Computed values

TiRhAl2 [P-6m2] was studied in GGA-PBEsol, where its product of resistivity and electron mean free path, averaged over directions equals 9.279 10⁻¹⁶ Ω m², its (ρλ)_ab equals 7.996 10⁻¹⁶ Ω m², its ρλ along the c-axis equals 13.66 10⁻¹⁶ Ω m², its Poisson's ratio from the Hill-averaged bulk and shear moduli equals 0.269, its v_L (polycrystal) equals 6.506 km/s and its polycrystalline transverse sound velocity equals 3.659 km/s. When MgZn3Te4 (alloy, F-43m) is measured, the band gap is 2.4 eV (UV-vis-NIR transmittance). MgZn3Te4 [P-43m] was studied in r2SCAN+D3(BJ), where its theoretical VBM–CBM gap equals 1.96 eV.